Simulation summary

- In<sub>3</sub>Ir<sub>2</sub>Mg<sub>3</sub>Rh (P-62m, #189): r2SCAN volume 17.7 Å³/atom
- Cl<sub>7</sub>Lu<sub>3</sub>S (P3m1, #156): r2SCAN+rVV10 volume 27.2 Å³/atom
- HMnNO (R3m, #160): r2SCAN+rVV10 volume 8.7 Å³/atom
- CoO<sub>5</sub>SrTa (C2/c, #15): r2SCAN+U volume 13.6 Å³/atom
- CrPd<sub>5</sub>Se (P4/mmm, #123): r2SCAN volume 15.9 Å³/atom
- Au<sub>2</sub>CuGa<sub>2</sub> (Cmc2<sub>1</sub>, #36): r2SCAN volume 16.1 Å³/atom
- BiCu<sub>2</sub>F<sub>8</sub>Rb (I422, #97): r2SCAN volume 14.9 Å³/atom
- Yb3Ni13B2 (P6/mmm): r2SCAN volume 12.4 Å³/atom
- LaNi<sub>2</sub>Y (Pmc2<sub>1</sub>, #26): r2SCAN volume 21.2 Å³/atom
- CaO<sub>6</sub>P<sub>2</sub>Rb<sub>2</sub> (R-3m, #166): r2SCAN volume 15.6 Å³/atom
- C<sub>2</sub>H<sub>3</sub>F<sub>2</sub>NO (P2<sub>1</sub>/c, #14): r2SCAN+rVV10 volume 8.9 Å³/atom; vs measured: volume = 10.11 Å³/atom (diffraction)
- K<sub>4</sub>S<sub>7</sub>V<sub>2</sub> (C2/m, #12): r2SCAN+rVV10 volume 28.1 Å³/atom